First-principles data

| compound | symmetry | case | theory | remark | result | observed |
|---|---|---|---|---|---|---|
| barium lead zirconium oxide (BaPbZr2O6) | #123 | under uniaxial strain of +3% in the [110] direction | PBEsol | - | volume 15 Å³ per atom | - |
| Th2SbN2 | #139 | -2% (001) biaxial strain | PBEsol | - | volume 21 Å³ per atom | unstrained Th2SbN2 (I4/mmm): volume = 22.25 Å³/atom (diffraction) |
| lithium chromium tungsten oxide (LiCrW2O8) | #15 | - | PBE+U | - | largest spin moment on one atom 2.910 μB | - |
| TiSiC2 | #156 | P3m1 configuration, 25% heteroatomic pairs | PET-OMat-S (machine-learned potential) | - | energy relative to the P63mc order -58.23 meV/atom | - |
| magnesium oxide | #194 | - | PBEsol | - | static dielectric constant 5 | MgO (phase not stated): static permittivity = 9.6 (single crystal, 77 K) |
| ordered Hf0.8Zr0.2C | #139 | +0.75% (001) biaxial strain | PBE | - | strain normal to the (001) plane -0.296 % | - |
| germanium monosulfide | #186 | - | r2SCAN+rVV10 | doubtful: it relaxed to a cell whose proportions differ from the given one's by over 8% | volume 23 Å³ per atom | GeS (Pnma): volume = 20.54 Å³/atom (diffraction) |
| ordered Hf0.6Zr0.4S0.6Se1.4 | #156 | +0.75% (0001) biaxial strain | r2SCAN+D3(BJ)-ATM | - | theoretical band gap 0.7 eV | - |
| ordered Sn0.5Ge0.5O2 | #65 | under uniaxial strain of +1% in the [100] direction | PBE | - | energy relative to the unstrained cell 0.934 meV/atom; uniaxial stress, positive in tension 3.028 GPa | - |
| molybdenum ruthenium platinum silicide (Mo3RuPt2Si3) | #156 | - | PET-OMat-S (machine-learned potential) | - | shear modulus (Hill average) 32.70 GPa; Young's modulus (Hill average) 92.83 GPa; elastic constant C11 251.5 GPa; elastic constant C12 172.7 GPa; elastic constant C13 148.9 GPa; elastic constant C33 280.6 GPa | - |
| lanthanum scandium aluminum selenide (La2ScAlSe6) | #123 | - | SevenNet-l3i5+D3(BJ) (machine-learned potential) | - | formation energy -1.4 eV per atom | - |
| barium lead tin fluoride (Ba2PbSnF8) | #99 | - | HSE06@PBE | - | theoretical smallest direct gap 4.434 eV | - |
| yttrium indium nitride (YIn4N5) | #87 | +0.75% (001) biaxial strain | GFN1-xTB (tight binding) | doubtful: the cell isn't fully relaxed | volume 8 Å³ per atom | - |
| ordered Hf0.25Ti0.25Zr0.5O2 | #121 | +2.25% (001) biaxial strain | r2SCAN | - | strain normal to the (001) plane -1.308 % | - |
| HfTi3Si3Ge | Pm | - | PBEsol | - | density of states within about 0.2 eV of the Fermi level 0.354 states/eV per atom | - |
| PbHg2SeTe2 | Imm2 | - | PBEsol | - | formation energy -0.1 eV per atom | - |